Computed values

r²SCAN predicts that the (101) surface of Cu2ZnGeTe2S2 (space group P1) has a surface energy σ of 0.46 J m-2.

PBE0 predicts that triclinic Zr<sub>7</sub>Hf<sub>8</sub>AuO<sub>32</sub> (space group P1) has a density ρ of 8.55 g cm⁻³ and an energy above the convex hull of competing phases of 67 meV atom⁻¹.

r²SCAN gives the (11-20) facet of rhombohedral UKBr<sub>6</sub> (space group R-3) (slab: large) a CO adsorption energy using the regularized-restored SCAN (r²SCAN) functional of -0.20 eV.

r²SCAN predicts that the (130) surface of Ti3SiO (space group Cmcm) has a F adsorption energy (r2SCAN) of -2.859 eV.

GGA-PBEsol predicts that the (110) facet of tetragonal niobium arsenide (space group I4<sub>1</sub>md) has a work function Φ of 4.05 eV.

r²SCAN gives CaPd6As4 (space group P-6m2) a net magnetic moment μ of 0.00 μ_B/atom.

r²SCAN gives trigonal Co<sub>3</sub>MnGe<sub>2</sub> (space group P-3m1) an E<sub>form</sub> of the lowest-energy stoichiometric antisite pair of 0.03 eV.

r²SCAN predicts that the (210) surface of ErRhP (space group Pnma) has a work function Φ of 3.86 eV.

r²SCAN gives Ba2TiSi2O8 (space group P4bm) a total (electronic + ionic) dielectric constant of 13.6. In the lab, it shows a static permittivity of 11 (fresnoite, tetragonal, single crystal, along c, constant stress).

band alignment in G0W0 (on r2SCAN's bands) predicts that the (111) facet of tetragonal Zn<sub>3</sub>P<sub>2</sub>S<sub>8</sub> (space group P-4n2) (atoms: as cut) has an E<sub>vac</sub> − E<sub>VBM</sub> at the G0W0 level of 6.84 eV and a G0W0 electron affinity of 2.79 eV.

a Pourbaix diagram (r2SCAN, with tabulated energies of ions and oxides) gives Tb3Pt2Si3 (space group Cmcm) (pH: 7) a Gibbs free energy relative to the stable Pourbaix phases at 1.23 V and pH 7 of 6.13 eV/atom, a fraction of non-O, non-H atoms dissolved or released as gas at pH 7 and 1.23 V of 50 % and a volume of oxygen-bearing solid decomposition products relative to the original volume at 1.23 V and pH 7 of 0.8.

r²SCAN gives the (111) facet of cubic Zn<sub>2</sub>Ti<sub>3</sub>O (space group P4<sub>1</sub>32) a surface energy σ of 1.98 J m-2.

r²SCAN predicts that tetragonal W<sub>4</sub>NbTa<sub>4</sub> (space group I4/mmm) has an E<sub>f</sub> of -0.06 eV/atom.

r2SCAN+rVV10 gives monoclinic ordered Bi<sub>2</sub>Se<sub>2.5</sub>S<sub>0.5</sub> (space group C2/m) a V/N of 29.8 Å³/atom.

r2SCAN+rVV10 gives triclinic MoAg<sub>8</sub>Sb<sub>7</sub>S<sub>8</sub> (space group P1) a calculated bandgap energy of 0.00 eV.

r²SCAN gives tetragonal PtPd<sub>23</sub>Sr<sub>8</sub>O<sub>32</sub> (space group I-4m2) a modulus of rigidity of 71 GPa and an elastic modulus of 186 GPa.